r2SCAN run on titania (TiO2) (#62) (remark: doubtful: it includes the strain energy of another functional's geometry) finished: heat of formation = -3.27 eV atom⁻¹ [expt.: TiO2 (phase not stated): formation enthalpy = -944.7 kJ/mol, or -3.264 eV/atom (298 K)]
PBE+D3(BJ) run on niobium disulphide (NbS2) (#194), nanosheet, number of layers: 1 finished: heat of formation = -1.07 eV atom⁻¹
PBE+D3(BJ) run on Ga2AuBi3(11-20) surface (#191), 5.4 Å thick finished: electron work function = 4.01 eV
revPBE run on MgHgS2 (R3m), (11-20) surface, 8.3 Å film finished: IP = 6.09 eV
r2SCAN run on ordered W0.6Mo0.4 (#69) finished: electronic DOS in a window of about ±0.4 eV centered on the Fermi energy = 0.512 states/eV per atom
PET-OMAD-S (machine-learned potential) run on ordered Mg0.75Zn0.25S(11-20) surface (#166), 9.1 Å thick finished: surface energy σ = 0.90 J/m^2
PBE run on Pt3NiAl6 (#156), Au on the Pt site (site 2 of 3), substitution level 1/9 finished: electronic DOS in a window of about ±0.4 eV centered on the Fermi energy = 0.209 states/eV per atom
LDA run on barium disilicide (BaSi2) (#191) (remark: doubtful: it includes the strain energy of another functional's geometry) finished: heat of formation = -0.42 eV atom⁻¹ [expt.: BaSi2 (Pnma): formation enthalpy = -140 kJ/mol (powder, Knudsen effusion vapour pressures)]